DFT results

With LDA, we obtain for a sheet of W2SeTe3 (remark: doubtful) a VBM depth below vacuum of 4.7 eV.
With MACE-MPA-0+D3(BJ) (machine-learned potential), we obtain for Bi2SO5 in Aem2 a formation energy from the elements of -1.5 eV/atom.
With r2SCAN, we obtain for CGe₂Si₃ in #6 a density of states N(E) averaged over approximately EF ± 0.4 eV of 0.101 states/eV per atom.
Calculations on CHfN₂Zr₂ in #156 with PBEsol yield a density of states N(E) averaged over approximately EF ± 0.4 eV of 0.294 states/eV per atom.
Calculations on a (100) film of silica (SiO₂) (thickness ≈ 13 Å) with r2SCAN yield a VBM depth below vacuum of 9.0 eV.
Calculations on the point defect Al_As⁰ (next to 2 Al and 2 Ga) in Al₂As₃Ga₂P in #115 (+0.5% biaxial epitaxial strain on (001) (ordered-phase indexing), 32-atom simulation cell, elemental phases as reference) with r2SCAN+D3(BJ) (remark: doubtful: it includes the strain energy of another functional's geometry) yield a formation energy of 3.5 eV.
With PBEsol, we obtain for the point defect Ge_Al in ruthenium aluminide (RuAl) in #166 (1-in-16 doping, with -1.5% equibiaxial strain parallel to (111)) a substitutional energy of 0.3 eV.
Calculations on AlCrN₅Ti₃ in #8 with TPSS yield a theoretical energy gap of 0.0 eV.
Calculations on a (110)-oriented surface of Cd₂SSe in #123 (film 11.1 angstroms in thickness) with PBEsol (remark: doubtful) yield a WF of 5.2 eV.
Calculations on the point defect V_Cd⁰ (site 2 of 2) in CdO₄Zn₃ in #156 (48-site supercell, all Δμ = 0 relative to the elemental phases) with SevenNet-0 (machine-learned potential) yield a formation energy of 4.2 eV.
Calculations on orthorhombic iron ditelluride with PBEsol yield an atomic volume of 20 A^3/atom. Experiment gives it a volume of 21.44 Å³/atom (diffraction).
Calculations on the point defect V_Si⁰ (next to 1 C) in CSi₇ in #215 (32-atom host supercell) with PBE yield a density of states N(E) averaged over approximately EF ± 0.4 eV of 0.218 states/eV per atom.
With PBE, we obtain for a (100)-oriented surface of GeNiPtSi in #31 (film 3.5 angstroms in thickness) a WF of 4.8 eV.
With SevenNet-0 (machine-learned potential), we obtain for the point defect Ti_Sc in LiPtSc₂ in #225 (1 of 16 replaced) a substitutional energy of 0.4 eV.
With PBEsol, we obtain for the point defect As_S (site 1 of 5) in a sheet of Hf₂S₁₀Zr₃ (As doping level: 5%) (remark: doubtful) a cell spin magnetic moment of 0.330 μ_B and a largest single-site spin moment (m_max) of 0.049 μ_B.
With PBE, we obtain for a (100)-oriented surface of Cd₂Hg₃Se₂Te₃ in #44 (film 9.0 angstroms in thickness) a conduction band minimum below the vacuum level of 4.1 eV.
Calculations on a (010)-oriented surface of marcasite-type ruthenium diarsenide (film 6.2 angstroms in thickness) with PBEsol (remark: doubtful: the k-mesh, or the interpolation on it, may be too coarse) yield a WF of 4.9 eV.
With revPBE+D3(BJ), we obtain for a (0001)-oriented surface of BiRb₃ in #194 (film 17.4 angstroms in thickness) (remark: doubtful: it includes the strain energy of another functional's geometry) a specific surface energy of 0.2 J/m^2.
With MS2, we obtain for zinc-blende GeSi an atomic volume of 21 A^3/atom.
With rev-vdW-DF2, we obtain for the point defect V_Te⁰ in Se₃TeW₂ in #2 (24-site supercell, all Δμ = 0 relative to the elemental phases) a formation energy of 2.4 eV.
With vdW-DF-cx, we obtain for a (001) film of Co₃Fe (film thickness ~8 Å, {111}-oriented with respect to the parent cubic axes, Mn in place of the outermost Fe) a density of states N(E) averaged over approximately EF ± 0.2 eV of 1.362 states/eV per atom, a spin polarization near the Fermi level of -22.58 % and a largest single-site spin moment (m_max) of 2.880 μ_B.
Calculations on HfSi₄TaTi₂ in #47 with PBEsol yield a cell length a of 3.629 Å, a unit-cell parameter b of 4.435 Å, a cell length c of 7.569 Å, a crystallographic density Dx of 7.736 g/cc, an average nearest-neighbour interatomic distance of 2.608 Å and a mean nearest-neighbour (NN) distance of hafnium for a coordination number of 12 of 2.818 Å.
With TPSS, we obtain for GaInO₆Sc₂ in #146 a mh* (harmonic average over directions) of 1.466 m_0 and an E_mix (ref. ScInO₃ and ScGaO₃, both R32) of -2.835 meV per atom.
With HSE06@PBE, we obtain for a sheet of BiSbSeTe₂ in #160 (2 ML) (remark: doubtful) a VBM depth below vacuum of 4.9 eV.
Calculations on a (110)-oriented surface of 3C-silicon carbide in #216 (7.7 Å layer with hydrogen surface passivation) with PET-MAD-S 1.6 (machine-learned potential) yield a surface formation energy with respect to the bulk and H₂ molecules of 0.073 J/m^2.
Calculations on the point defect V_Sb⁰ (site 2 of 3) in a sheet of GaSb₃Se₄Te₂ (20-site supercell, all Δμ = 0 relative to the elemental phases) with MACE-MPA-0 (machine-learned potential) yield a formation energy of 1.0 eV.
With LAK, we obtain for the point defect Cl_S (site 4 of 4) in HfS₄Ti in #7 (1 of 16 replaced) a cell spin magnetic moment of 1.005 μ_B and a largest single-site spin moment (m_max) of 0.795 μ_B.
With PBEsol+D3(BJ), we obtain for a (010)-oriented surface of N₄Si₂Sn in #11 (film 4.6 angstroms in thickness) a VBM depth below vacuum of 5.7 eV.
Calculations on rutile TiO2 in P42/mnm with PBEsol yield an atomic volume of 10 A^3/atom. Experimentally, it has a volume of 10.38 Å³/atom (diffraction).
With PBE+D3(BJ), we obtain for Ga₅InTe₆ in #8 an atomic volume of 31 A^3/atom.
With PBE, we obtain for the (11-20) surface of Ge4SiC3 in P3m1 (5.0 Å film) a WF of 4.5 eV.
Calculations on a sheet of graphite (carbon) in #194 (3 ML) with LDA yield a WF of 4.5 eV. In experiments on C (graphene, P63/mmc), the work function is 4.6 eV (monolayer).